Calculated properties

## Ba2ScBiNb2O9 (Cmmm)
revTPSS results
DOS within ~0.4 eV of EF: 0.381 states/eV per atom

## Sc2O3 (R-3c)
PBEsol results
remark: without LO-TO splitting
maximum zone-center phonon frequency (no LO-TO splitting): 638 1/cm
observed: Sc2O3 (Ia-3): highest zone-centre phonon = 669 cm⁻¹ (powder, Raman)

## Pb5Ge2Sn3 (Imm2), -1% biaxial strain in the (010) plane
PBEsol results
DOS within ~0.2 eV of EF: 0.202 states/eV per atom
elastic strain energy: 1.464 meV per atom
⟨σ∥⟩ (tension positive): -0.611 GPa

## Nb6C5P (P-31m)
r²SCAN results
DOS within ~0.4 eV of EF: 0.453 states/eV per atom

## Cs2NaVClF5 (I4mm)
r²SCAN results
ΔHf: -2.99 eV per atom

## Fe3Co2Mn (P-3m1)
PBEsol results
ΔHf: 0.06 eV per atom

## CoCu3Al4 (P4/mmm)
r²SCAN results
unit-cell edge length a: 2.896 Å
c: 11.94 Å
density: 5.928 g/cc
mean nearest-neighbour (NN) spacing: 2.515 Å

## Nb2O5 (C2/m), +1.12% shear, axes [100] and [010]
rSCAN results
electron band mass: 0.75 mₑ
observed: Nb2O5 (α): electron mass = 4 m_e (oxygen-deficient, n-type, Seebeck effect)

## C2H2N2S2 (Pbca), under 1.5 GPa
HISS results
calculated bandgap energy: 4.15 eV

## IrNi3Cu4 (Cmm2)
HSE06 results
remark: doubtful
ΔHf: 0.02 eV per atom

## vacancy-ordered double perovskite Cs2SnBr6
HSE06 results
calculated lowest direct band-gap energy E_dir: 2.342 eV

## CaAu2Se2 (P-3m1)
vdW-DF3-opt1 results
remark: doubtful: it includes the strain energy of another functional's geometry
ΔHf: -0.64 eV per atom

## Cs2PbZn2S4 (C2/m), -0.8% biaxial strain parallel to (001)
PBEsol results
hole effective mass mh* harmonically averaged over directions: 1.107 mₑ
median optical transition energy: 5.071 eV
elastic strain energy: 0.821 meV per atom
⟨σ∥⟩ (tension positive): -0.540 GPa

## RbCrVCl6 (P-31c)
PET-OMat-S (machine-learned potential) results
vt (polycrystal): 1.866 km s⁻¹
Debye temperature ΘD from the average sound velocity: 202.6 K

## Ta2Te9 (C2/c)
rev-vdW-DF2 results
mean atomic volume: 31.8 Å³ per atom

## TiNi2Sb (Fm-3m), cell parameters taken from ZrNi2Sb
LDA results
DOS within ~0.2 eV of EF: 0.603 states/eV per atom
average vF: 3.695 10⁵ m/s
largest atomic spin magnetic moment: 0.000 μB

## HfZr2SiO8 (Immm)
PBEsol results
calculated lowest direct band-gap energy E_dir: 2.501 eV

## Ba3ZrTi2O9 (Pmm2), (010) biaxial strain, ε∥ = +3%, ε⊥ = 0
HSE06 results
calculated bandgap energy: 3.54 eV

## Ge3AsO4F3 (R3)
r²SCAN+rVV10 results
mean atomic volume: 16.0 Å³ per atom

## ZrNb5Ir2 (P-4m2)
PBEsol results
ΔHf: -0.44 eV per atom

## CaAg2 (P6/mmm)
r²SCAN results
DOS within ~0.2 eV of EF: 0.351 states/eV per atom
average vF: 8.592 10⁵ m/s
GH: 17.15 GPa
isotropic Young's modulus in the Voigt–Reuss–Hill (VRH) scheme: 45.96 GPa
c11: 95.99 GPa
c12: 66.00 GPa

## Ba2CaRuSe6 (I4/m), +2.4% biaxial strain in the (001) plane, other dimensions held
HSE06 results
largest atomic spin magnetic moment: 0.027 μB

## YCuCoGe2 (I-4m2)
MACE-MPA-0 (machine-learned potential) results
ΔHf: -0.52 eV per atom

## PbCd4Se5 (I4/mmm)
PET-MAD-S 1.6 (machine-learned potential) results
mean atomic volume: 24.3 Å³ per atom

## SrPd2ZnAl (I-4m2)
LDA results
mean atomic volume: 18.8 Å³ per atom

## WRu2Ni3Al4 (P4mm), +1% uniaxial strain along [110]
PBEsol results
calculated bandgap energy: 0.00 eV

## Ta3Cr7FeAl (P3m1)
SOGGA results
mean atomic volume: 13.0 Å³ per atom

## Ce2MoO6 (I-42m)
PBEsol results
total magnetic moment per atom: 0.22 μB/atom

## Cs2I3Br (C2/m)
DD-RSH-CAM results
calculated lowest direct band-gap energy E_dir: 2.900 eV

## WInO4 (Cmmm), -1% uniaxial strain along [010]
r²SCAN results
unit-cell edge length a: 6.775 Å
b: 6.937 Å
c: 3.078 Å
density: 8.326 g/cc
mean nearest-neighbour (NN) spacing: 1.983 Å
shortest W nearest-neighbour distance: 1.897 Å

## Cs4AsI (Imma)
optPBE-vdW results
remark: doubtful: the gap is so narrow that the bands may be crossed or inverted
calculated bandgap energy: 0.05 eV

## LiTiPb2O6 (R3), uniaxial [1-100] strain of -1.5%
PBEsol results
DOS within ~0.2 eV of EF: 0.283 states/eV per atom
elastic strain energy: 1.340 meV per atom
uniaxial tensile stress (negative in compression): -2.085 GPa